DFT results

| Formula | Space group | Case | Functional | Remark | Result | measured |
|---|---|---|---|---|---|---|
| wurtzite MgTe | - | shear strain of +4.5% between the [11-20] and [0001] directions | DFT-PBEsol | - | min. optical phonon freq. at Γ (imag. as negative) 36.34 cm-1; mean phonon thermal conductivity κph at a temperature of 300 K 7.835 W/(m·K); lattice thermal conductivity perpendicular to the c axis at 300 K 7.589 W/(m·K); κL along the c axis at 300 K 8.327 W/(m·K); mean κ_lat of the monoisotopic crystal at T = 300 K 8.053 W/(m·K) | - |
| tetragonal PbTiO3 | - | +2% uniaxial deformation along [100] | DFT-r2SCAN | doubtful: two programs disagree under PBEsol | c-axis lattice parameter 4.359 Å; shortest center-to-vertex distance in the O coordination polyhedron 1.745 Å; average strain perpendicular to the loading direction -1.427 % | unstrained PbTiO3 (P4mm): a = 3.904, c = 4.157 Å (295 K, experimental ambient value quoted from Joseph et al.) |
| Ti2WAl5 | Pmmm | - | DFT-r2SCAN | - | density of states N(E) averaged over approximately EF ± 0.2 eV 0.556 states/eV per atom | - |
| tetragonal ZrTiPt2Si2 | P-4m2, no. 115 | - | PBEsol+SOC | - | hole effective mass (harmonic mean over directions) 0.595 m₀ | - |
| hexagonal VPdNi | P-6m2, no. 187 | - | optB86b-vdW | - | calculated Eg 0.00 eV | - |
| monoclinic WMoS3Se | Cm, no. 8 | - | rVV10 | - | volume 19.3 A^3/atom | - |
| monoclinic Zr3CN2 | Cm, no. 8 | - | DFT-PBEsol | without LO-TO splitting | highest optical phonon frequency at Γ 567 cm-1 | - |
| rhombohedral Mn3Fe5 | R32, no. 155 | - | MS-B86bl | doubtful: it relaxed to a cell whose proportions differ from the given one's by over 8% | density of states N(E) averaged over approximately EF ± 0.4 eV 0.974 states/eV per atom; spin polarization P close to the Fermi level -5.96 %; largest local spin magnetic moment μ_spin 2.381 Bohr magnetons; mixing enthalpy (reference states: Mn and Fe, both in space group Pm-3n) 36.34 meV atom⁻¹ | - |
| monoclinic TaTiMo2 | C2/m, no. 12 | - | SevenNet-0 (machine-learned potential) | without LO-TO splitting | highest optical phonon frequency at Γ 202 cm-1 | - |
| orthorhombic LaGeN2F | Cmcm, no. 63 | -2.4% uniaxial deformation along [100] | GW (G0W0 from r2SCAN) | - | calculated direct band gap 2.871 eV | - |
| Cs2BeO2 | I4/mmm | - | MACE-MPA-0 (machine-learned potential) | - | ΔHf -1.82 eV per atom | - |
| tetragonal La4Sn3PbO4 | I4mm, no. 107 | - | DFT-r2SCAN | - | volume 23.7 A^3/atom | - |
| monoclinic K4H2ClBr | P2/m, no. 10 | external pressure of 2 GPa | DFT-r2SCAN | - | volume 25.5 A^3/atom | - |
| Ag2HgGeTe4 | I-4 | -0.75% biaxial strain in the (001) plane | MACE-MPA-0 (machine-learned potential) | - | min. optical phonon freq. at Γ (imag. as negative) 27.35 cm-1 | - |
| CuAuAgIn | P42/mmc | on the lattice of PdAuAgIn | DFT-r2SCAN | - | phonon-limited in-plane resistivity ρab at 300 K 8.282 micro-ohm cm; phonon resistivity ρph parallel to c at T = 300 K 10.87 micro-ohm cm; total EPC strength λ 0.540; mean free path le of conduction electrons at 300 K 10.37 nm | - |
| tetragonal Na4Be4AsP3 | I4mm, no. 107 | - | HSEsol | - | calculated direct band gap 2.185 eV | - |
| Rh5Co | P4/mmm | at 6 GPa | PBEsol+DMFT | - | largest persistent d-electron local moment in the paramagnet 0.826 Bohr magnetons; largest equal-time local magnetic moment of any d shell 1.697 Bohr magnetons; quasiparticle mass enhancement 1.572 | - |
| orthorhombic Sn3Si2 | Imm2, no. 44 | +1% uniaxial deformation along [010] | DFT-r2SCAN | - | volume 28.8 A^3/atom | - |
| monoclinic Ti3MoAl4 | C2, no. 5 | - | DFT-r2SCAN | - | ΔHf -0.32 eV per atom | - |
| monoclinic BaMgB2O5 | C2, no. 5 | - | HSE06+BSE | - | binding energy of the first direct exciton 0.889 eV; energy of the first bright exciton 5.615 eV; n(589 nm) with excitonic effects 1.753 | - |
| orthorhombic RbCu2VS4 | Ama2, no. 40 | - | PET-OMAD-S+D3(BJ) (machine-learned potential) | - | volume 20.2 A^3/atom | volume = 22.71 Å³/atom (293 K, diffraction) |
| L21 HfNi2Ga | - | - | DFT-PBEsol | - | density of states N(E) averaged over approximately EF ± 0.2 eV 0.696 states/eV per atom; Fermi-surface average of vF 3.612 10⁵ m/s | - |
| trigonal Mg2SiO4 | P-3m1, no. 164 | +2.4% uniaxial deformation along [11-20] | rigid-ion Morse (force field) | - | strain energy 1.835 meV atom⁻¹; stress along the uniaxial loading direction (positive for tension) 2.213 GPa | - |
| tetragonal YCr2Ga2C | P4/mmm, no. 123 | - | PET-OMat-S (machine-learned potential) | - | bulk elastic modulus 134 GPa | - |